Relaxed structures from a DFT study of AlSb (F-43m) with Ge on 1.56% of the Al sites (2.7×10²⁰ cm⁻³); periodic array of neutral dopants, at the undoped r2SCAN+rVV10 lattice

They can include metastable forms, forms that only their symmetry keeps from distorting, and reference structures, such as a clean host or a free molecule. Many lattices were held, and may come from another functional.

A doped cell at another concentration (31 Al, 1 Ge and 32 Sb atoms, net moment 0.2 μB), relaxed in r2SCAN on the undoped crystal's lattice:
64
Lattice="12.3163 0 0 0 12.3163 0 0 0 12.3163" pbc="T T T"
Al 6.158 0 0
Al 9.227 3.089 0.007
Al -0.001 6.158 -0.001
Al 3.085 9.23 0.007
Sb 7.695 1.54 1.54
Sb 4.618 4.62 1.537
Sb 10.775 4.621 1.54
Sb 1.54 7.695 1.54
Sb 7.695 7.699 1.536
Sb 4.62 10.775 1.54
Sb 1.57 1.573 1.568
Sb 10.743 10.746 1.569
Al 9.231 0.006 3.086
Al 6.154 3.08 3.078
Al 12.308 3.085 3.085
Al 3.079 6.154 3.08
Al 9.234 6.162 3.077
Al 0.006 9.232 3.083
Al 6.16 9.236 3.08
Al 3.082 12.31 3.082
Sb 4.616 1.542 4.617
Sb 10.776 1.541 4.621
Sb 1.537 4.619 4.619
Sb 7.696 4.62 4.615
Sb 4.617 7.697 4.618
Sb 10.773 7.7 4.617
Sb 1.538 10.777 4.619
Sb 7.695 10.777 4.619
Al -0.001 0 6.159
Al 6.154 0.001 6.154
Al 3.077 3.08 6.156
Al 9.234 3.082 6.157
Al 6.157 6.158 6.158
Al 12.313 6.161 6.153
Al 3.078 9.237 6.158
Al 9.235 9.238 6.156
Sb 1.539 1.54 7.697
Sb 7.691 1.542 7.692
Sb 4.615 4.62 7.697
Sb 10.774 4.623 7.692
Sb 1.536 7.698 7.693
Sb 7.696 7.699 7.698
Sb 4.618 10.778 7.694
Sb 10.774 10.778 7.696
Al 3.085 0.007 9.231
Al 0.004 3.09 9.226
Al 6.158 3.081 9.235
Al 3.076 6.163 9.235
Al 9.235 6.157 9.236
Al 6.154 9.239 9.235
Al 12.307 9.231 9.23
Al 9.225 12.313 9.226
Sb 10.736 1.581 10.736
Sb 1.573 10.742 10.742
Sb 4.621 1.54 10.776
Sb 1.538 4.622 10.774
Sb 7.693 4.622 10.776
Sb 4.617 7.698 10.774
Sb 10.775 7.695 10.775
Sb 7.694 10.779 10.774
Ge 12.312 0.004 12.307
Al 3.084 3.086 12.305
Al 6.154 6.161 12.314
Al 9.23 9.233 12.306

A doped cell (63 Al, 1 Ge and 64 Sb atoms), relaxed in r2SCAN on the undoped crystal's lattice:
128
Lattice="0 12.3163 12.3163 12.3163 0 12.3163 12.3163 12.3163 0" pbc="T T T"
Ge 0 0 0
Al 6.158 6.158 0
Sb 4.62 4.62 1.54
Sb 7.696 7.696 1.54
Sb 1.573 1.573 1.573
Sb 10.743 10.743 1.573
Al 6.158 3.078 3.078
Al 3.078 6.158 3.078
Al 9.238 6.158 3.078
Al 6.158 9.238 3.078
Sb 4.62 1.54 4.62
Sb 1.54 4.62 4.62
Sb 7.698 4.618 4.618
Sb 4.618 7.698 4.618
Sb 10.776 7.696 4.62
Sb 7.696 10.776 4.62
Sb 13.856 10.777 4.622
Sb 10.777 13.856 4.622
Al 6.158 0 6.158
Al 3.078 3.078 6.158
Al 9.238 3.078 6.158
Al 0 6.158 6.158
Al 6.158 6.158 6.158
Al 12.316 6.158 6.158
Al 3.078 9.238 6.158
Al 9.238 9.238 6.158
Al 15.397 9.236 6.16
Al 6.158 12.316 6.158
Al 12.316 12.316 6.161
Al 9.236 15.397 6.16
Sb 7.696 1.54 7.696
Sb 4.618 4.618 7.698
Sb 10.776 4.62 7.696
Sb 1.54 7.696 7.696
Sb 7.698 7.698 7.698
Sb 13.856 7.697 7.697
Sb 4.62 10.776 7.696
Sb 10.776 10.776 7.699
Sb 16.935 10.777 7.697
Sb 7.697 13.856 7.697
Sb 13.856 13.856 7.699
Sb 10.777 16.935 7.697
Al 6.158 3.078 9.238
Al 3.078 6.158 9.238
Al 9.238 6.158 9.238
Al 15.397 6.16 9.236
Al 6.158 9.238 9.238
Al 12.318 9.237 9.237
Al 18.472 9.236 9.236
Al 9.237 12.318 9.237
Al 15.395 12.315 9.237
Al 6.16 15.397 9.236
Al 12.315 15.395 9.237
Al 9.236 18.472 9.236
Sb 10.743 1.573 10.743
Sb 1.573 10.743 10.743
Sb 7.696 4.62 10.776
Sb 13.856 4.622 10.777
Sb 4.62 7.696 10.776
Sb 10.776 7.699 10.776
Sb 16.935 7.697 10.777
Sb 7.699 10.776 10.776
Sb 13.856 10.777 10.777
Sb 20.011 10.777 10.777
Sb 4.622 13.856 10.777
Sb 10.777 13.856 10.777
Sb 16.934 13.856 10.776
Sb 7.697 16.935 10.777
Sb 13.856 16.934 10.776
Sb 10.777 20.011 10.777
Al 6.158 6.158 12.316
Al 12.316 6.161 12.316
Al 9.237 9.237 12.318
Al 15.395 9.237 12.315
Al 6.161 12.316 12.316
Al 12.316 12.316 12.316
Al 18.472 12.316 12.316
Al 9.237 15.395 12.315
Al 15.395 15.395 12.318
Al 21.546 15.402 12.323
Al 12.316 18.472 12.316
Al 15.402 21.546 12.323
Sb 10.777 4.622 13.856
Sb 7.697 7.697 13.856
Sb 13.856 7.699 13.856
Sb 4.622 10.777 13.856
Sb 10.777 10.777 13.856
Sb 16.934 10.776 13.856
Sb 7.699 13.856 13.856
Sb 13.856 13.856 13.856
Sb 20.011 13.856 13.856
Sb 10.776 16.934 13.856
Sb 16.935 16.935 13.856
Sb 13.856 20.011 13.856
Al 9.236 6.16 15.397
Al 6.16 9.236 15.397
Al 12.315 9.237 15.395
Al 9.237 12.315 15.395
Al 15.395 12.318 15.395
Al 21.546 12.323 15.402
Al 12.318 15.395 15.395
Al 18.472 15.397 15.397
Al 24.626 15.402 15.402
Al 15.397 18.472 15.397
Al 12.323 21.546 15.402
Al 15.402 24.626 15.402
Sb 10.777 7.697 16.935
Sb 7.697 10.777 16.935
Sb 13.856 10.776 16.934
Sb 10.776 13.856 16.934
Sb 16.935 13.856 16.935
Sb 13.856 16.935 16.935
Sb 20.014 16.935 16.935
Sb 16.935 20.014 16.935
Al 9.236 9.236 18.472
Al 12.316 12.316 18.472
Al 15.397 15.397 18.472
Al 18.474 18.474 18.474
Sb 10.777 10.777 20.011
Sb 13.856 13.856 20.011
Sb 16.935 16.935 20.014
Sb 20.014 20.014 20.014
Al 15.402 12.323 21.546
Al 12.323 15.402 21.546
Al 24.626 21.546 21.546
Al 21.546 24.626 21.546
Al 15.402 15.402 24.626
Al 21.546 21.546 24.626
